Calculated properties

Crystal; Symmetry; Case; Theory; Remark; Computed band gap [eV]; lab value
AgBr3Mn; C2/m; -; HSE06 hybrid DFT; -; 3.28; -
Pt2Rh2Ti3; C2/m; -; DFT (PBEsol); -; 0.00; -
LaPt2ScZn(100) surface; I-4m2; 8.1 Å film; rev-vdW-DF2; -; 0.00; -
Ti4CuGa5; P4/m; (110) surface, 17.5 Å film; DFT (PBEsol); -; 0.00; -
AuCu2In4(100) surface; C2/m; 3.6 Å film; mBEEF; -; 0.00; -
MgZn4O5; I4/mmm; -; DFT-LDA; -; 1.37; Mg0.2Zn0.8O (wurtzite, P63mc): band gap = 3.58 eV (film, 300 K, UV-Vis transmittance and reflectance)
Al2AsGa4N2P3; P1; -; HSE06 hybrid DFT; -; 0.75; -
AlIr2TiY(100) surface; I-4m2; 8.0 Å film; SOGGA; -; 0.00; -
PrAu2In; Fm-3m; (110) surface, 5.0 Å film; LDA+U; -; 0.00; -
CsMgTe2Tl(010) surface; C2/m; 9.4 Å film; HSE06 hybrid DFT; -; 2.53; -
AlAs4In3(11-20) surface; P3m1; 6.3 Å film; HSE06 hybrid DFT; -; 1.61; -
Cr2NiPd6(001) surface; Fmmm; 11.6 Å film; PBEsol+DMFT; not the ground state; 0.00; -